Simulation summary

When beta-MnTe₂O₅ is calculated with r2SCAN+U, the volume is 15.5 Å³ per atom. Experiment gives it a volume of 15.40 Å³/atom (diffraction).
We ran DFT (r2SCAN) on Re₃H in P3̄1m, no. 162 and found that its volume is 11.5 Å³ per atom.
When ZnPdO3 in R-3 is calculated with r2SCAN+rVV10, the volume is 10.5 Å³ per atom.
When ZnAlON in I2₁2₁2₁, no. 24 is calculated with r2SCANh, the volume is 11.0 Å³ per atom.